C15 TaV2 (Fd-3m) / BEEF-vdW / formation energy: -0.11 eV per atom
tetragonal ErVO4 (I41/amd) / optB86b-vdW / formation energy: -3.22 eV per atom
K2SiO3 (P21/c) / BEEF-vdW / formation energy: -2.36 eV per atom [experiment: K2SiO3 (phase not stated): formation enthalpy = -1548.1 kJ/mol, or -2.6741 eV/atom (single crystal, 298.15 K, HF solution calorimetry)]
triclinic K2B4O7 (P-1) / BEEF-vdW, with its ensemble's spread / formation energy: -2.38 eV per atom [experiment: K2B4O7 (phase not stated): formation enthalpy = -796.9 kcal/mol (polycrystal, 298 K, solution calorimetry)]
zircon-type HoPO4 / HSEsol / formation energy: -3.30 eV per atom [experiment: formation enthalpy = -1972 kJ/mol, or -3.406 eV/atom (powder, 298.15 K, oxide-melt solution calorimetry)]
C40 VSi2 (P6422) / r2SCAN / formation energy: -0.46 eV per atom [experiment: formation enthalpy = -122.2 kJ/mol (hexagonal, 298 K)]
HgIn2S4 (Fd-3m) / HSE06 / formation energy: -0.58 eV per atom
CsSbS2 (P21/c) / r2SCAN / formation energy: -0.88 eV per atom